- CuAl2-type NiTa2: GGA-PBE calculated bandgap energy 0.00 eV; vs measured: band gap = 0 eV (C16, a metal, no gap)
- Ta2PbO6 (space group P-31m): HSE06@PBE calculated bandgap energy 3.98 eV
- rock-salt SrSe (space group Fm-3m), at 2 GPa: PBE+SOC calculated bandgap energy 1.93 eV; vs measured: SrSe (NaCl type, Fm-3m) at ambient pressure: band gap = 3.81 eV (single crystal, 2 K, indirect, X conduction band to Γ valence band)
- β-cristobalite-type GeO2 (space group I-42d): GLLB-SC calculated bandgap energy 6.84 eV; vs measured: GeO2 (amorphous): optical gap = 5.63 eV
- BN (space group P-6m2), +3% biaxial strain in the (0001) plane: GW (G0W0@PBE) calculated bandgap energy 5.69 eV; vs measured: unstrained BN (P-6m2): optical gap = 6.04 eV (deep-UV cryogenic micro-photoluminescence of the exciton)
- Cd3STe2 (space group I-4m2): PBE0@PBE calculated bandgap energy 2.04 eV
- B3 ZnO: GW (G0W0@PBE) calculated bandgap energy 1.81 eV; vs measured: band gap = 3.27 eV (zinc blende)
- rutile IrO2, under 1.5 GPa pressure: RPBE calculated bandgap energy 0.00 eV; vs measured: IrO2 (rutile, P42/mnm) at ambient pressure: band gap = 0 eV (metallic, no gap)
- rock-salt YS (space group Fm-3m): HSEsol calculated bandgap energy 0.00 eV; vs measured: band gap = 0 eV (a metal, no gap)
- rock-salt AgCl: revPBE calculated bandgap energy 1.03 eV; vs measured: band gap = 3.2 eV (rock-salt, 300 K, indirect)
- GaInN2 (space group R3m): GGA-PBEsol calculated bandgap energy 0.18 eV; vs measured: In0.5Ga0.5N (alloy, wurtzite, P63mc): band gap = 1.75 eV (film, 295 K, optical absorption)
- γ-MoC (space group P-6m2), at 20 GPa: r²SCAN calculated bandgap energy 0.00 eV; vs measured: MoC (phase not stated) at ambient pressure: band gap = 0 eV (a metal, no gap)
- CsCl-type PdMg, biaxially strained by +2% in the (001) plane, cell otherwise fixed: GGA-PBEsol calculated bandgap energy 0.00 eV
- GaBO3 (space group R-3c), in the InBO3 lattice: PBE0@PBE calculated bandgap energy 4.33 eV
- CdBeSSe (space group R3m): PBEsol0 calculated bandgap energy 3.57 eV
- zinc-blende GaAs (space group F-43m), -1.5% biaxial strain in the (111) plane: r²SCANh calculated bandgap energy 1.59 eV; vs measured: unstrained GaAs (sphalerite, F-43m): band gap = 1.42 eV (298 K)